DFT results

Within DFT (PBEsol), rock-salt LiBr in Fm-3m is found to have a static dielectric constant of 12.3. Measurements on it find a static permittivity of 13.25 (tabulated).
L12 Cu₃Ag was studied in EAM (force field), where its elastic Debye temperature equals 323.6 K.
Within AM05, β-BaZn₂P₂ is found to have a density of states within about 0.2 eV of the Fermi level of 0.040 states/eV per atom.
Within DFT-LDA, a thin film exposing the (001) face of NiSi (around 8 angstroms thick, outermost silicon swapped out for aluminum) is found to have a density of states within about 0.2 eV of the Fermi level of 0.435 states/eV per atom.
A neutral Mo vacancy (next to 6 Se) in WMo3S4Se4 in P3m1 (36-atom cell, from the pure elements) was studied in PBE+D3(BJ), where its formation energy equals 5.24 eV.
The (110) surface of cubic PdSe₂ in #205 (t_film = 8.8 Å) was studied in PET-MAD-S 1.6 (machine-learned potential), where its surface energy equals 0.55 J/m².
Within PET-OMAD-S (machine-learned potential), trigonal ordered In₀.₅Ga₀.₅Sb in #156 (remark: without LO-TO splitting) is found to have a highest zone-center phonon of 197 cm⁻¹.
NbReGe4 in C2/m was studied in DFT (PBEsol), where its density of states within about 0.2 eV of the Fermi level equals 0.322 states/eV per atom.
Within optB88-vdW, rhombohedral Ti₂CN in #166 is found to have a density of states within about 0.4 eV of the Fermi level of 0.330 states/eV per atom.
Within r2SCAN meta-GGA, a Bi_Se center (next to 3 Sn) in trigonal NbSn₂S₄Se₂ in #156 (1 out of 8) is found to have a density of states within about 0.4 eV of the Fermi level of 0.328 states/eV per atom.
Within DFT (PBE), the (11-20) surface of InBP2 in R3m (3.7 Å film) is found to have a theoretical band gap of 1.17 eV.
Within DFT (PBE), orthorhombic InGaAlP₃ in #44 is found to have a hole mass (harmonic mean over directions) of 0.227 m_e, a shear modulus (Hill average) of 41.72 GPa and a Young's modulus (Hill average) of 105.0 GPa.
Within PET-MAD-S 1.6 (machine-learned potential), In4PN3 in P-43m is found to have a bulk modulus of 112 GPa.
Within r2SCAN+rVV10, a neutral V_As center (next to 3 Co, 1 Ni and 6 Si) in rhombohedral CoNiSi₂As₂ in #160 (24-atom supercell) is found to have a density of states within about 0.4 eV of the Fermi level of 0.449 states/eV per atom.
Within DFT (PBE), the (001) surface of orthorhombic HfZr₂N₃ in #71 (t_film = 9.7 Å) is found to have a density of states within about 0.2 eV of the Fermi level of 0.409 states/eV per atom.
An As_Se center in antifluorite Li₂Se (1 out of 16) was studied in MS2 (remark: doubtful: it includes the strain energy of another functional's geometry), where its substitution energy equals 3.33 eV.